| Formula | Symmetry | Case | Theory | Remark | Computed Eg [eV] | observed |
|---|---|---|---|---|---|---|
| Al2 As2 In1 N1 | P3m1 | (0001)-plane biaxial strain: +3%, cell clamped out of plane | PBEsol+D3(BJ) | - | 0.0 | - |
| Ba1 O5 Sr4 | I4/mmm | - | hybrid DFT (HSE06) | - | 3.7 | - |
| Al1 Ba1 Mg1 | I4/mmm | [110] axis strained by +2%, remaining dimensions unchanged | DFT-PBEsol | - | 0.0 | - |
| Y2AlInCl8 | P-1 | - | evGW@r2SCAN | - | 5.0 | - |
| As2 Ga3 P1 | I-4m2 | (001)-plane biaxial strain: +2.4%, cell clamped out of plane | DFT-PBEsol | - | 0.4 | - |
| Au2 Cs2 Mg2 S1 Se3 | Cm | - | TASK | - | 3.6 | - |
| Mo1 Si2 Ta2 Zr1 | Fmm2 | - | DFT-PBEsol | - | 0.0 | - |
| As1 Ge1 K1 | P63mc | - | DFT (r2SCAN) | - | 0.6 | - |
| Al5 Ba1 | P6/mmm | - | hybrid DFT (HSE06) | - | 0.0 | - |
| Sr2AlO3H | I4mm | - | hybrid DFT (HSE06) | - | 5.3 | - |
| Al1 Au2 | Cmc21 | - | r2SCAN-L | - | 0.0 | Al1 Au2 (phase not stated): band gap = 0 eV (metallic, no gap) |
| Cd2 Se2 Te3 Zn3 | R3m | - | MGGAC | - | 1.4 | - |
| F1 Lu1 Se1 | P4/nmm | fixed LaSeF cell | SCAN0 | - | 3.5 | - |
| Ga1 O1 | I4/mmm | - | hybrid DFT (HSE06) | - | 2.8 | - |
| As2 Ga3 Sb1 | P31m | - | hybrid DFT (HSE06) | - | 0.5 | - |
| CaGa2S4 | Cccm | - | DD-RSH-CAM | - | 4.5 | CaGa2S4 (orthorhombic, Fddd): band gap = 4.2 eV |
| ZnPbSn2P3Sb | P1 | -1% biaxial strain in the (100) plane | DFT (r2SCAN) | - | 0.2 | - |
| SiSe2 | C2221 | - | DD-r2SCANH | - | 3.3 | SiSe2 (phase not stated): band gap = 2.4 eV |
| C54 RuAl2 | - | under biaxial strain of -1% in the (001) plane | rSCAN | doubtful: the gap is so narrow that the bands may be crossed or inverted | 0.1 | unstrained RuAl2 (Fddd): band gap = 0.3 eV (polycrystal, 95% dense, Arrhenius fit of resistivity above 500 K) |
| Ag1 Cd2 Ga1 Te4 | I-42m | under biaxial strain of +1% in the (001) plane | DD-r2SCANH | - | 1.5 | - |
| IrAlCu6 | P4/mmm | - | hybrid DFT (HSE06) | - | 0.0 | - |
| c-TiS2 | - | - | WC | - | 0.0 | TiS2 (1T, P-3m1): band gap = 0.17 eV |
| Ca2 O3 Sr1 | P-3m1 | - | hybrid DFT (HSE06) | - | 5.0 | - |
| Ca1 Cl4 K2 | C2/m | under biaxial strain of +2% in the (010) plane | HSEsol | - | 6.2 | - |